First-principles data

DFT (PBEsol) predicts that ordered Al0.75In0.25P [Pm-3m] has an electronic density of states near the Fermi level (within about 0.2 eV) of 0.447 states/eV per atom.
MACE-MPA-0 (machine-learned potential) predicts that FeGa [Pm-3m] (on the lattice of RuGa) (remark: without LO-TO splitting) has an ω_max(Γ) of 176 1/cm.
DFT (PBEsol) predicts that Ag5S4Sb [Cmc2_1] ((010) biaxial strain, ε = -2%) has a me* of 0.47 m_e.
PET-OMat-S (machine-learned potential) predicts that wurtzite InP [P6_3mc] ([11-20]–[1-100] shear strain: +6.75%) has a lowest q = 0 optical phonon frequency ν_opt (minus sign if imaginary) of 51.59 1/cm.
DFT (PBEsol) predicts that AlAsIn3P3 [Aem2] (ε_[010] = +0.5%, uniaxial) has a maximum distance from In to its first-shell neighbors of 2.621 Å and a mean strain normal to the load axis of -0.140 %.
When Co2FeSi (Fm-3m) is measured, the ordered moment is 2.6 μB (L2_1 full Heusler, for Fe, 300 K, XMCD at L2). DFT (PBE) gives Heusler Co2FeSi a ⟨vF⟩ of 2.955 10⁵ m/s and a maximum spin magnetic moment on a single atom of 2.836 μB.
DFT (PBE) predicts that CoRu2W [P4/mmm] has a Debye temperature (elastic) of 477.4 K.
When unstrained AlAs (zincblende, F-43m) is measured, the Poisson's ratio is 0.3. DFT (PBE) predicts that WZ AlAs (cell parameters taken from GaAs) (remark: doubtful) has a Poisson's ratio (Hill) of 0.253.
PET-OMAD-S (machine-learned potential) gives IrNi3Ge2Si2 [Pm] (at 3 GPa) a cell volume per atom of 12.9 A^3/atom.
DFT (PBEsol) gives Br3Cs2I3Pb2 [Pmmm] (1 GPa) a cell volume per atom of 42.6 A^3/atom.
PET-OMat-S (machine-learned potential) gives C7Sn [P3m1] a cell volume per atom of 8.3 A^3/atom.
DFT (PBE) predicts that AuBrPSb [P3m1] (2 GPa) has a cell volume per atom of 22.6 A^3/atom.
DFT (PBE) gives Pd3Rb2Se4 [Fddd] an enthalpy of formation of -0.73 eV per atom.
DFT (PBEsol) predicts that Ga2InN3 [P3m1] (ε_[1-100] = +1.2%, uniaxial) has a cell volume per atom of 12.8 A^3/atom.
DFT (PBEsol) predicts that Si2GeSn [R3m] has a lattice parameter along the a axis of 4.065 Å, a cell length c of 20.12 Å, a density ρ of 4.282 g/cm^3, an average nearest-neighbour interatomic distance of 2.450 Å, a minimum distance from Si to its nearest neighbors of 2.397 Å and a maximum distance from Si to its first-shell neighbors of 2.594 Å.
PET-OMat-S (machine-learned potential) gives GaN8Sc3Y4 [P2/m] (remark: without LO-TO splitting) an ω_max(Γ) of 588 1/cm.
PET-MAD-S 1.6 (machine-learned potential) predicts that ordered NbAs0.25P0.75 [Cm] has a lowest q = 0 optical phonon frequency ν_opt (minus sign if imaginary) of 153.0 1/cm.
DFT (PBEsol) gives Al3AsP2 [P3m1] ((10-10) biaxial strain, ε = +2.25%) a strain energy per atom of 10.26 meV/atom and an average in-plane stress (tensile positive) of 3.413 GPa.
MACE-MPA-0 (machine-learned potential) gives Cd8PdV3 [P4/mmm] (remark: not the ground state) a lowest q = 0 optical phonon frequency ν_opt (minus sign if imaginary) of 47.19 1/cm.
Measurements on Ta (Im-3m) find a C44 of 82 GPa (bcc, 300 K, adiabatic). DFT (PBEsol) gives Ta [Im-3m] a c44 of 81.53 GPa.
GFN1-xTB (tight binding) gives As2Ga5InP4 [Cm] a bulk modulus of 67 GPa.
DFT (r2SCAN) gives AlInO6Sc2 [R3] ((0001) biaxial strain, ε = -2%) a strain energy per atom of 12.09 meV/atom and an average in-plane stress (tensile positive) of -8.705 GPa.
DFT (PBEsol) gives MoV2WZr2 [C2/m] an electronic density of states near the Fermi level (within about 0.2 eV) of 1.152 states/eV per atom.
PW91 predicts that BC2N [P222_1] has a cell volume per atom of 6.0 A^3/atom.